When GaAl3O6(01-12) in R3 is calculated with r²SCAN, the γ_surf is 1.9 J/m^2.
When NaCdIn2(PO4)3 in C2/c is calculated with HSE06, the computed E_gap is 5.2 eV.
When KNa2Cu2AgP2 in P2/c is calculated with r²SCAN, the cell volume per atom is 21 Å^3/atom.
When marcasite-type NiSe2 is calculated with HSE06, the computed minimum direct band gap is 1.72 eV.
When LaI2Cl(130) in I4/m is calculated with r²SCAN, the γ_surf is 0.1 J/m^2.
We ran HSE06, as a correction to r2SCAN+rVV10 on CaBi2O6(0001) in P-31m and found that its E_vac − E_VBM (HSE06) is 7.26 eV and its HSE06 electron affinity of the most stable surface is 4.60 eV.
We ran HSE06 on spinel Cd2SiO4 and found that its computed minimum direct band gap is 2.88 eV and its computed band-gap energy (incl. SOC) is 2.88 eV.
When Pa2ZrN3 in Immm is calculated with RPBE (remark: −2.00 eV on another face), the nitrogen adsorption energy calculated with the RPBE functional is -2.58 eV.
We ran r²SCAN on CsPr3Ru6Ir2Si6Sb2 in P-4m2 and found that its theoretical density is 8.08 g/cm^3, its decomposition energy ΔE_d (compound minus competing phases) is 50 meV atom⁻¹ and its N(E_F) is 0.40 per eV per atom.
When Os2TaAl in Fm-3m is calculated with r²SCAN, the theoretical density is 16.49 g/cm^3, the cohesive energy is 7.60 eV/atom and the N(E_F) is 0.03 per eV per atom.
We ran r2SCAN+U+rVV10 on Cu11O12 in P-1 and found that its computed E_gap is 0.0 eV.
We ran r²SCAN on AlN in Pm-3n and found that its shear modulus is 81 GPa and its Young's modulus (Y) is 211 GPa. In experiments on AlN (P63mc), the shear modulus is 127 GPa (ceramic, hot pressed, 1% porosity). In experiments on AlN (hexagonal, P63mc), the Young's modulus is 350 GPa (ceramic).
When SrNbO3 in Cmcm is calculated with r²SCAN, the shear modulus is 87 GPa and the Young's modulus (Y) is 224 GPa.
When Ba3TiO5(201) in P4/ncc is calculated with r²SCAN (remark: perhaps lowered by a distortion), the γ_surf is 0.8 J/m^2.
When AgTaO3 in R-3 is calculated with HSE06, the cell volume per atom is 14 Å^3/atom. Experiment gives AgTaO3 (R3c) a volume of 12.10 Å³/atom (diffraction).
We ran r²SCAN on the (0001) surface of Hf2N2Te in P63/mmc and found that its electron work function is 5.0 eV.